Compound & Symmetry & Case & Functional & Remark & Result & observed \\
\hline
triclinic Cs$_2$AuCuTeSe & P1 & - & r2SCAN-L & - & calculated band gap 1.7 eV & - \\
hexagonal InGaO3 & P63/mmc & Cu substituting for Ga, 1 in 6 & DD-RSH-CAM & doubtful & calculated widest gap near the Fermi level 3.776 eV & undoped InGaO3 (β-Ga2O3 type, C2/m): band gap 3.3 eV (approximate) \\
Mg2Ga & P-62c & - & HSE12s & doubtful & density of states within about 0.4 eV of the Fermi level 0.272 states/eV per atom & - \\
rhombohedral Na$_3$InCl$_6$ & R-3 & Se$_{\mathrm{Cl}}$ center, 1 out of 18 & LDA & - & net spin moment of the cell 1 μB; largest spin moment on one atom 0.836 μB & - \\
CoVS3 & P21/m & neutral S vacancy (4-fold site), 30-atom cell, from the pure elements & rVV10 & doubtful & defect formation energy 2.0 eV & - \\
YCuSTe & P21/c & (010) surface, 11.0 Å film & PBEsol & - & surface energy 0.9 J/m2 & - \\
rhombohedral PtPdNi$_2$ & R3m & (11-20)-oriented surface, 6.7 Å slab & r²SCAN & - & surface energy 2.0 J/m2 & - \\
monoclinic CaTlI$_3$ & P2$_1$/m & nanosheet, number of layers: 2 & HISS+SOC & - & ionization energy 6.5 eV & - \\
Cs2AuH5 & I4mm & (100) surface, 15.5 Å film & WC & doubtful: it includes the strain energy of another functional's geometry & surface energy 0.1 J/m2 & - \\
trigonal ordered Si$_{0.5}$Ge$_{0.5}$ & P3m1 & - & r²SCAN & - & lattice constant a 3.925 Å; lattice constant c 9.593 Å & - \\
orthorhombic Ru$_3$Al$_2$B$_2$ & Cmmm & Si$_{\mathrm{Al}}$ center, 1 out of 10 & PBEsol & - & density of states within about 0.4 eV of the Fermi level 0.420 states/eV per atom & - \\
rhombohedral Ag$_2$TeCl$_6$ & R-3 & nanosheet, 1L & r2SCAN+D3(BJ) & doubtful & ionization energy 7.1 eV & - \\
monoclinic FrVTe$_2$ & C2/c & (001)-oriented surface, 11.3 Å slab & PBEsol & doubtful: so small a gap may close between the k-points & calculated band gap 0.1 eV & - \\
tetragonal Ca$_3$Mg$_4$La & P4/mmm & (110)-oriented surface, 5.5 Å slab & PBEsol & - & work function 3.1 eV & - \\
WSSe & Pnnm & sheet, 1 layer & sX-LDA & - & calculated band gap 1.9 eV & WSSe (P3m1): optical gap 1.84 eV (film, 1 layer, photoluminescence band centre) \\
tetragonal WRu$_5$Al$_4$ & P4/mmm & (101)-oriented surface, 11.7 Å slab & r²SCAN & - & mean distance to the nearest neighbour 2.521 Å; distance between the film's outermost nuclei 10.78 Å; shortest distance between two atoms 2.410 Å & - \\
cooperite (platinous sulfide) & - & N$_{\mathrm{S}}$ center, doped at 1 in 16, biaxially strained by +1.5% in the (001) plane & PBEsol & - & lattice constant a 3.522 Å; lattice constant c 5.925 Å; mean distance from the doped site to its 4 nearest neighbours 2.123 Å; change in volume per atom -1.196 % & - \\
tetragonal Ca$_3$Cu$_2$ & P4/mbm & Y$_{\mathrm{Ca}}$ center (6-fold site), 1 out of 18 & rev-vdW-DF2 & doubtful: it includes the strain energy of another functional's geometry & substitution energy -0.1 eV & - \\
monoclinic AlGaSb$_2$O$_8$ & P2 & - & HSE06 & doubtful: it includes the strain energy of another functional's geometry & energy of mixing from GaSbO4 and AlSbO4 in the Pnc2 structure 0.714 meV/atom & - \\
orthorhombic SrAg$_3$Al$_2$ & Cmcm & N$_{\mathrm{i}}^{×}$ center, calculated in a cell of 24 atoms & r²SCAN & - & density of states within about 0.4 eV of the Fermi level 0.324 states/eV per atom & - \\
FrLiPo & P4/nmm & neutral Cu interstitial, 24-atom cell, from the pure elements & optB86b-vdW & doubtful: it includes the strain energy of another functional's geometry & defect formation energy 3.0 eV & - \\
tetragonal Sr$_2$Ag$_2$NiO$_2$Se$_2$ & I4/mmm & Sr$_{\mathrm{i}}^{×}$ center, calculated in a cell of 36 atoms & BEEF-vdW & - & spin polarisation near the Fermi level -33.18 %; largest spin moment on one atom 0.647 μB & - \\
rhombohedral lead hafnium oxide & R-3 & - & SOGGA & - & calculated smallest direct gap 3.708 eV & PbHfO3 (perovskite, Pbam): band gap 3.4 eV (optical measurement) \\
monoclinic MgRh$_2$PdB & P2/m & Cu$_{\mathrm{Pd}}$ center, 1 out of 6 & r2SCAN+SOC & doubtful: it includes the strain energy of another functional's geometry & substitution energy 0.3 eV & - \\